Simulation summary

LaRuRhP2 (I-4m2) was studied in HSE06 (remark: without LO-TO splitting), where its maximum zone-center phonon frequency (no LO-TO splitting) equals 414 1/cm.
Sc$_2$PN (P4/mmm, #123) (at 1.5 GPa) was studied in r2SCAN (remark: without LO-TO splitting), where its maximum zone-center phonon frequency (no LO-TO splitting) equals 454 1/cm.
Within PBEsol, Zn$_2$MgO$_3$ (P3m1, #156) (at 20 GPa) (remark: without LO-TO splitting) is found to have a maximum zone-center phonon frequency (no LO-TO splitting) of 674 1/cm.
AlAgRuMo$_5$ (Pmm2, #25) was studied in PBEsol (remark: without LO-TO splitting), where its maximum zone-center phonon frequency (no LO-TO splitting) equals 354 1/cm.
LaBaNaI$_6$ (P3, #143) was studied in PBEsol (remark: without LO-TO splitting), where its maximum zone-center phonon frequency (no LO-TO splitting) equals 111 1/cm.
CaSrBa$_2$ (Cmmm, #65) was studied in AM05 (remark: without LO-TO splitting), where its maximum zone-center phonon frequency (no LO-TO splitting) equals 130 1/cm.
Within HSE06, CdZn$_2$HgSSe$_3$ (Cm, #8) (+0.75% biaxial strain in the (001) plane) (remark: without LO-TO splitting) is found to have a maximum zone-center phonon frequency (no LO-TO splitting) of 266 1/cm.
Within GAM, Ni2AuSn (Fm-3m) (remark: without LO-TO splitting) is found to have a maximum zone-center phonon frequency (no LO-TO splitting) of 219 1/cm.
AgPdLu$_2$ (P4/mmm, #123) (on the lattice of Sc2PdAg) was studied in MACE-MPA-0 (machine-learned potential) (remark: without LO-TO splitting), where its maximum zone-center phonon frequency (no LO-TO splitting) equals 120 1/cm.
Ta2CrFe (Fm-3m) was studied in PET-OMat-S (machine-learned potential) (remark: without LO-TO splitting), where its maximum zone-center phonon frequency (no LO-TO splitting) equals 274 1/cm.
CsGeSbCl$_6$ (P312, #149) was studied in PBEsol (remark: without LO-TO splitting), where its maximum zone-center phonon frequency (no LO-TO splitting) equals 243 1/cm.
Within PET-OMAD-S (machine-learned potential), HfMoTiN3 (P-3m1) (remark: without LO-TO splitting) is found to have a maximum zone-center phonon frequency (no LO-TO splitting) of 572 1/cm.
Within r2SCAN+rVV10, Sn$_3$S$_2$Se$_2$Te$_2$ (P3m1, #156) (remark: without LO-TO splitting) is found to have a maximum zone-center phonon frequency (no LO-TO splitting) of 299 1/cm.
AuSr$_2$As (Fm$\bar{3}$m, #225) (on the lattice of Ba2AuAs) was studied in LDA (remark: without LO-TO splitting), where its maximum zone-center phonon frequency (no LO-TO splitting) equals 108 1/cm.
SrGeP$_2$ (I$\bar{4}$2d, #122) was studied in PBEsol (remark: without LO-TO splitting), where its maximum zone-center phonon frequency (no LO-TO splitting) equals 389 1/cm.
delta-Ni$_2$Al$_3$ (P$\bar{3}$m1, #164) (-3% uniaxial strain along [11-20], other dimensions held) was studied in PBEsol (remark: without LO-TO splitting), where its maximum zone-center phonon frequency (no LO-TO splitting) equals 404 1/cm.
VMgO$_3$ (Cmcm, #63) (+1.6% biaxial strain in the (100) plane) was studied in HISS (remark: without LO-TO splitting), where its maximum zone-center phonon frequency (no LO-TO splitting) equals 1023 1/cm.
Experiment gives ZrS2 (P-3m1) a highest zone-centre phonon of 335 cm⁻¹ (Raman at room temperature). Within rev-vdW-DF2, ZrS2 (R-3m) (remark: without LO-TO splitting) is found to have a maximum zone-center phonon frequency (no LO-TO splitting) of 316 1/cm.
Within r2SCAN, Ga$_2$Si$_2$O$_7$ (Fd$\bar{3}$m, #227) (on the lattice of In2Si2O7) (remark: without LO-TO splitting) is found to have a maximum zone-center phonon frequency (no LO-TO splitting) of 833 1/cm.
Within PET-OMat-S (machine-learned potential), Mg4AuGa (I422) (remark: without LO-TO splitting) is found to have a maximum zone-center phonon frequency (no LO-TO splitting) of 250 1/cm.
Within HSE06, In$_2$AuPtTi$_2$ (P$\bar{6}$m2, #187) (remark: without LO-TO splitting) is found to have a maximum zone-center phonon frequency (no LO-TO splitting) of 260 1/cm.
Within PBEsol, BAl$_4$As$_4$Sb (I$\bar{4}$m2, #119) (+1.5% shear strain between [100] and [001]) (remark: without LO-TO splitting) is found to have a maximum zone-center phonon frequency (no LO-TO splitting) of 552 1/cm.
CdLiNaO$_2$ (P3m1, #156) (-3% biaxial strain in the (11-20) plane) was studied in r2SCAN+D4 (remark: without LO-TO splitting), where its maximum zone-center phonon frequency (no LO-TO splitting) equals 519 1/cm.
Ba2Ag2S2Se (C2/m) (+1.5% biaxial strain in the (001) plane) was studied in HSE06 (remark: without LO-TO splitting), where its maximum zone-center phonon frequency (no LO-TO splitting) equals 220 1/cm.